Computed values

When kesterite Cu2ZnSnS4 is calculated with HSE12s (remark: without LO-TO splitting), the highest optical phonon frequency at Γ is 360 cm-1. In the lab, Cu2ZnSnS4 (I-4) shows a highest zone-centre phonon of 352 cm⁻¹ (single crystal, polarised Raman scattering).
We ran HSE06+D3(BJ) on MgV2F6 (C2/m, no. 12) (remark: not the ground state) and found that its electron effective mass m* is 0.59 m_0.
We ran DFT (r2SCAN) on ordered ZnSe0.4Te0.6 (R3m, no. 160) and found that its heat of formation is -0.65 eV atom⁻¹.
When Ni3In2Se2 shandite (P = 8 GPa) is calculated with r²SCAN+SOC, the DOS within ~0.2 eV of E_F is 0.470 states/eV per atom.